Calculated properties

Compound; Symmetry; Case; Method; Remark; Result; lab value
La3GaP4; #10; -; r²SCAN+rVV10; -; atomic volume 26.1 A^3/atom; -
YGa3N4; #186; -; r²SCAN; -; E_form -0.83 eV/atom; -
CsNiO2; I-42d; -; derived from the RPA on the spins' coupling (on r²SCAN+U's orbitals); -; ΔE_RPA = E(FM) − E(lowest antiparallel order) 290 meV per magnetic atom; -
Mg4Co8Si16O39(OCN)F9; #1; -; r²SCAN+U+rVV10; the magnetic order is undecided; magnetic moment 0.30 μB/atom; -
Mn2FeSbO6; #146; -; r²SCAN+U; -; "crystallographic density D_x 5.58 g/cc; ΔE vs. competing phases -17 meV/atom"; Mn2FeSbO6 (ilmenite type, R-3): density = 5.63 g/cm³
Pt3Se2; C2/m; -; r²SCAN+rVV10; -; magnetic moment 0.00 μB/atom; -
SrBiCoSbO6; #2; -; r²SCAN+U; -; "crystallographic density D_x 7.47 g/cc; ΔE vs. competing phases 24 meV/atom"; -
LiFeSi2O6; #122; -; r²SCAN+U; -; bulk modulus B 50 GPa; -
Cs6Ba2CaI12; #148; -; r²SCAN; -; E_form -1.88 eV/atom; -
BaYCuO3; P21/m; -; r²SCAN; -; magnetic moment 0.00 μB/atom; -
Zr4C3; #12; -; r²SCAN; -; E_form -0.92 eV/atom; -
La3Ir3O11; #201; -; r²SCAN; -; atomic volume 12.6 A^3/atom; volume = 12.60 Å³/atom (diffraction)
Ga2MoSe6; P1; -; r²SCAN+rVV10; -; "crystallographic density D_x 5.27 g/cc; ΔE vs. competing phases 113 meV/atom; crystal binding energy relative to isolated atoms 3.67 eV/atom"; -
HfMo4C5; #166; -; r²SCAN; -; bulk modulus B 334 GPa; -
Mg3SbN; P63/mmc; -; r²SCAN; -; atomic volume 17.8 A^3/atom; -
AlHfVO6; #149; -; r²SCAN; -; magnetic moment 0.00 μB/atom; -
BaTi2Bi2; #139; double counting: fixed, bands: r2scan, kelvin: 600; r²SCAN+DMFT at 600 K with a fixed double counting; -; magnetic-ion character at the poorer band edge in DMFT, set to 0 if gapless or if a wide band determines the gap 0.00 %; -
Ruddlesden-Popper Sr3Mo2O7; #139; -; r²SCAN; -; "magnitude of the largest tight-binding hopping matrix element of the frontier d bands 0.425 eV; frontier d-level spread 0.03 eV; bandwidth W of the frontier d manifold 3.75 eV; dimension of the network formed by the dominant hoppings t_ij 2"; -
forsterite (magnesium orthosilicate); -; -; r²SCAN; -; bulk modulus B 132 GPa; bulk modulus = 127 GPa (olivine, 300 K)
Y4As2Se3; #9; -; r²SCAN+rVV10; -; atomic volume 26.8 A^3/atom; -
CaAl2TaS6; #2; -; r²SCAN+rVV10; -; E_form -1.45 eV/atom; -
HgGe2Bi2; #141; -; r²SCAN+rVV10; -; magnetic moment 0.00 μB/atom; -
(211) V3Mn4Ga surface; #229; -; PBEsol; -; surface energy γ 3.22 J/m2; -
BaNi3Se4; #12; -; r²SCAN; -; calculated band gap 0.33 eV; -